Calculated properties

trigonal Cr₂CN (P3̄m1, #164) | GGA-PBEsol (remark: doubtful) | cell volume per atom 9 Å³ per atom
hexagonal-diamond Ge (P6₃/mmc, #194) | PW91 | cell volume per atom 24 Å³ per atom [measured: Ge (Fd-3m): volume 22.63 Å³/atom (diffraction)]